DFT results

[DFT-PBEsol] In₂KF₇ (Cmmm) (remark: without LO-TO splitting): highest Γ-point phonon frequency = 525 1/cm
[DFT-PBEsol] BaSrPtSi (R3m) (remark: without LO-TO splitting): highest Γ-point phonon frequency = 285 1/cm
[DFT (r2SCAN)] InAgCu₃ (Cm), under 20 GPa pressure (remark: without LO-TO splitting): highest Γ-point phonon frequency = 253 1/cm
[hybrid DFT (HSE06)] In₃SbSe₂ (Immm), under 0.5 GPa pressure (remark: without LO-TO splitting): highest Γ-point phonon frequency = 163 1/cm
[vdW-DF-cx] 1T-NbSe₂, [112̄0], [0001] shear strain component = +5.4% (remark: without LO-TO splitting): highest Γ-point phonon frequency = 308 1/cm
[hybrid DFT (HSE06)] V4RhAu3 (I4/mmm) (remark: doubtful: a missing or small moment may come from starting with too little spin, or none; without LO-TO splitting): highest Γ-point phonon frequency = 260 1/cm
[DFT (r2SCAN)] Na2HgSiS4 (I-42m) (remark: without LO-TO splitting): highest Γ-point phonon frequency = 528 1/cm
[HSE12] CuRh (Pm3̄m) (remark: without LO-TO splitting): highest Γ-point phonon frequency = 243 1/cm
[PET-OMAD-S (machine-learned potential)] Ag₃Pd₅ (Cmmm) (remark: without LO-TO splitting): highest Γ-point phonon frequency = 211 1/cm
[DFT (r2SCAN)] ScHfSi (Ima2) (remark: without LO-TO splitting): highest Γ-point phonon frequency = 321 1/cm
[PET-MAD-S 1.6 (machine-learned potential)] CoTiSi (P6̄2m), uniaxial strain ∥ [112̄0]: -1.2% (remark: without LO-TO splitting): highest Γ-point phonon frequency = 442 1/cm
[DFT-PBEsol] Zn₂MgSe₂Te (P3m1) (remark: without LO-TO splitting): highest Γ-point phonon frequency = 324 1/cm
[DFT (r2SCAN)] RbK₃Ge₂As₄ (Cm), uniaxial strain ∥ [100]: +1% (remark: without LO-TO splitting): highest Γ-point phonon frequency = 271 1/cm
[PET-MAD-S 1.6 (machine-learned potential)] TiS₂ (Pbca) (remark: without LO-TO splitting): highest Γ-point phonon frequency = 393 1/cm
[PET-OMAD-S (machine-learned potential)] AuLaMgP₂ (P3m1) (remark: without LO-TO splitting): highest Γ-point phonon frequency = 329 1/cm
[PET-OMAD-S (machine-learned potential)] MgP₂O₆ (P3̄1m) (remark: without LO-TO splitting): highest Γ-point phonon frequency = 887 1/cm
[rev-vdW-DF2] α-nitrogen (N), under 1.5 GPa pressure (remark: without LO-TO splitting): highest Γ-point phonon frequency = 2333 1/cm [observed: N2 (Pa-3) at ambient pressure: highest zone-centre phonon = 2328 cm⁻¹ (Raman)]
[DFT (LDA)] kotulskite (PdTe) (P63/mmc) (remark: without LO-TO splitting): highest Γ-point phonon frequency = 191 1/cm
[vdW-DF3-opt2] ZnRhV (P4/nmm) (remark: without LO-TO splitting): highest Γ-point phonon frequency = 329 1/cm
[MACE-MPA-0 (machine-learned potential)] NiIr₂ (P3̄m1), uniaxial strain ∥ [112̄0]: -1% (remark: without LO-TO splitting): highest Γ-point phonon frequency = 223 1/cm
[DFT-PBEsol] NiPt₃Hf₄Ge₄ (R3m) (remark: without LO-TO splitting): highest Γ-point phonon frequency = 261 1/cm
[DFT (r2SCAN)] AlCuTe₂ (R3m) (remark: without LO-TO splitting): highest Γ-point phonon frequency = 373 1/cm
[DFT-PBEsol] scheelite-type VLuO₄ (I4₁/a), (110)-plane biaxial strain: +2.4% (remark: without LO-TO splitting): highest Γ-point phonon frequency = 831 1/cm [observed: unstrained VLuO4 (I41/a): highest zone-centre phonon = 830 cm⁻¹ (Raman)]
[DFT (r2SCAN)] SnCsH (Ama2), [010], [100] shear strain component = +0.75% (remark: without LO-TO splitting): highest Γ-point phonon frequency = 1568 1/cm